First-principles data

Q: What does DFT (r2SCAN) give for Ba2RuO6 (space group Fm-3m)?
A: The formation energy per atom is -1.8 eV atom⁻¹.

Q: What does DFT (r2SCAN) give for B6 Cd1 O18 Sr6 Zr1 (space group R-3, no. 148)?
A: The formation energy per atom is -3.0 eV atom⁻¹.

Task: estimate the DFT (r2SCAN) result for BaYRu4As4 (space group P4/mmm).
Answer: formation energy per atom -0.8 eV atom⁻¹

Task: estimate the r2SCAN+U result for Mn1 O8 P2 Sr1 Zn1 (space group P-1, no. 2).
Answer: formation energy per atom -2.6 eV atom⁻¹

Task: estimate the DFT (r2SCAN) result for As1 Co1 Ge1 Mo1 (space group P21/m, no. 11).
Answer: formation energy per atom -0.1 eV atom⁻¹

Task: estimate the r2SCAN+U result for Co1 Ni3 O4 (space group R-3m, no. 166).
Answer: formation energy per atom -1.2 eV atom⁻¹

Task: estimate the DFT (r2SCAN) result for SrBi3 (space group Pm-3m).
Answer: formation energy per atom -0.5 eV atom⁻¹

Q: What does DFT (r2SCAN) give for Cu2Hg5Ti4Te6S2 (space group P-3m1)?
A: The formation energy per atom is -0.5 eV atom⁻¹.

Q: What does DFT-PBEsol give for TiTe (titanium monotelluride) (space group P-6m2, no. 187)?
A: The formation energy per atom is -0.7 eV atom⁻¹.

Task: estimate the PBE0 result for B1 Hg1 Mo1 (space group Imma, no. 74).
Answer: formation energy per atom -0.1 eV atom⁻¹

Q: What does DFT (r2SCAN) give for Ag2 Mg1 S4 Si1 (space group I-4, no. 82)?
A: The formation energy per atom is -0.8 eV atom⁻¹.

Q: What does DFT (r2SCAN) give for beta-molybdenum diboride?
A: The formation energy per atom is -0.5 eV atom⁻¹.
Measurements on MoB2 (phase not stated) find a formation enthalpy of -23 kcal/mol, or -0.332 eV/atom (298 K).

Q: What does DFT (r2SCAN) give for Fe1 Mn1 O4 Y1 (space group P21/c, no. 14)?
A: The formation energy per atom is -2.6 eV atom⁻¹.

Q: What does DFT (r2SCAN) give for orthorhombic bismuth metasilicate (space group Cmc21, no. 36)?
A: The formation energy per atom is -2.0 eV atom⁻¹.

Q: What does r2SCAN+U give for O7 Ti5 (space group C2/m, no. 12)?
A: The formation energy per atom is -3.0 eV atom⁻¹.

Q: What does r2SCAN+rVV10 give for ordered IrTe1.5Se1.5 (space group R-3, no. 148)?
A: The formation energy per atom is 0.0 eV atom⁻¹.

Task: estimate the hybrid DFT (HSE06) result for Ac2 O4 Zn1 (space group P42/ncm, no. 138).
Answer: formation energy per atom -2.8 eV atom⁻¹

Task: estimate the r2SCAN+rVV10 result for NaTh2Ga2Ge2N2 (space group P-3m1).
Answer: formation energy per atom -1.0 eV atom⁻¹

Q: What does hybrid DFT (HSE06) give for Fe1 Ga1 La2 O6 (space group P21/c, no. 14)?
A: The formation energy per atom is -2.8 eV atom⁻¹.

Q: What does DFT (r2SCAN) give for Co1 Ga1 Ge1 Ni1 Sn1 (space group P3m1, no. 156)?
A: The formation energy per atom is -0.1 eV atom⁻¹.

Q: What does hybrid DFT (HSE06) give for B4SbAs3 (space group Pmn21)?
A: The formation energy per atom is 0.0 eV atom⁻¹.

Task: estimate the DFT (r2SCAN) result for L12 ScPt3 (space group Pm-3m) (no spin).
Answer: formation energy per atom -1.1 eV atom⁻¹
In the lab, ScPt3 (Pm-3m) shows a formation enthalpy of -380 kJ/mol, or -0.98 eV/atom.

Task: estimate the DFT (r2SCAN) result for Gd1 Hf3 O24 P1 Ti7 (space group P1, no. 1).
Answer: formation energy per atom -3.4 eV atom⁻¹

Task: estimate the DFT (r2SCAN) result for NbC (space group P-6m2) (no spin).
Answer: formation energy per atom -0.2 eV atom⁻¹
Experiment gives NbC (Fm-3m) a formation enthalpy of -33.2 kcal/mol (298 K).

Q: What does hybrid DFT (HSE06) give for Ag2CuPO4 (space group P1)?
A: The formation energy per atom is -1.2 eV atom⁻¹.

Task: estimate the r2SCAN+U result for Cu1 Mg9 O10 (space group C2/m, no. 12).
Answer: formation energy per atom -2.8 eV atom⁻¹

Q: What does DFT (r2SCAN) give for Ni3Au6In17Ga (space group P31m)?
A: The formation energy per atom is -0.3 eV atom⁻¹.

Q: What does hybrid DFT (HSE06) give for K2MgZn5O7 (space group Pmn21)?
A: The formation energy per atom is -1.6 eV atom⁻¹.

Task: estimate the r2SCAN+rVV10 result for Ga2 O9 Sb4 (space group P21, no. 4).
Answer: formation energy per atom -1.6 eV atom⁻¹

Q: What does HSEsol give for ordered CsTaSiTe0.125S4.875 (space group P1, no. 1)?
A: The formation energy per atom is -1.1 eV atom⁻¹.

Task: estimate the DFT (LDA) result for C4 Hf7 Mg1 N4 (space group R3m, no. 160).
Answer: formation energy per atom -1.5 eV atom⁻¹

Task: estimate the DFT (r2SCAN) result for Ru5 Sc2 Si1 Y1 (space group R-3m, no. 166).
Answer: formation energy per atom -0.5 eV atom⁻¹